compound & space group & case & functional & remark & result & measured \\
\hline
monoclinic BiCa2O6Ta & P2_1/c & pressurized to 16 GPa & SevenNet-l3i5 (machine-learned potential) & - & cell volume per atom 12.6 Å³ per atom & - \\
beta-NaS & P63/mmc & +3% biaxial strain in the (0001) plane, other dimensions held & CHGNet 0.3.0 (machine-learned potential) & - & strain energy Es 6.361 meV/atom; mean in-plane stress (negative in compression) 1.369 GPa & - \\
ZrSiO4 & P2 & - & LDA & - & theoretical energy gap 4.58 eV & ZrSiO4 (I41/amd): band gap = 7.1 eV (estimate from synchrotron-excited luminescence spectra) \\
orthorhombic AgCl2Cs & - & - & PBE0@PBE & - & theoretical minimum vertical band gap 5.055 eV & - \\
trigonal Cd2S2SeZn & P3m1 & - & PBE0 & - & theoretical energy gap 2.93 eV & - \\
hexagonal ordered In0.5Ga0.5S & P-6m2 & - & PBE+D4 & - & conduction-band effective mass 0.15 m_0 & - \\
monoclinic HfMoO5 & C2/m & - & PBE & - & cell volume per atom 14.7 Å³ per atom & - \\
rhombohedral AlGaN4Sc2 & R3m & - & PET-OMat-S (machine-learned potential) & - & cell volume per atom 10.3 Å³ per atom & - \\
hexagonal diamond silicon & P6_3/mmc & (0001)-plane biaxial strain: +4.5%, cell clamped out of plane & LDA & - & strain energy Es 54.89 meV/atom; mean in-plane stress (negative in compression) 8.911 GPa & - \\
SSeSn & - & 2D sheet & r²SCAN & - & theoretical energy gap 1.33 eV & - \\
hexagonal Mg2Ni & P6222 & at 5 GPa & PBE & - & cell parameter a 5.083 Å; cell parameter along the c axis 12.92 Å; crystal density 3.699 g/cm^3; average nearest-neighbor distance 2.590 Å; min. Ni–1NN distance 2.542 Å; distance from nickel to the furthest atom in its first coordination sphere 2.630 Å & Mg2Ni (Mg2Ni type, P6222) at ambient pressure: a = 5.207, c = 13.254 Å, density = 3.46 g/cm³ \\
tetragonal Co3CuNi4 & P4mm & uniaxial strain ε = +2% along [100] & EAM (force field) & - & strain energy Es 2.519 meV/atom; uniaxial stress σ (positive in tension) 3.477 GPa & - \\
orthorhombic AsNbPTa & Imm2 & -0.5% biaxial strain parallel to (100) & PBE & - & distance from tantalum to the furthest atom in its first coordination sphere 2.621 Å; (100) out-of-plane strain 0.426 % & - \\
monoclinic AlGa2O6Sc & Cm & +1.5% biaxial strain parallel to (001) & LDA & doubtful & hole effective mass (harmonic mean over directions) 1.155 m_0 & - \\
Rh2P & Fm-3m & - & MACE-MPA-0 (machine-learned potential) & - & polycrystalline shear modulus in the Voigt-Reuss-Hill approximation 101.2 GPa; E_Hill 265.3 GPa; elastic modulus C11 469.7 GPa; elastic modulus C12 116.2 GPa; elastic modulus C44 68.37 GPa; Hill-averaged Poisson ratio 0.311 & - \\
trigonal Hg3S2Se & P-3m1 & - & PET-OMAD-S (machine-learned potential) & - & cell volume per atom 21.1 Å³ per atom & - \\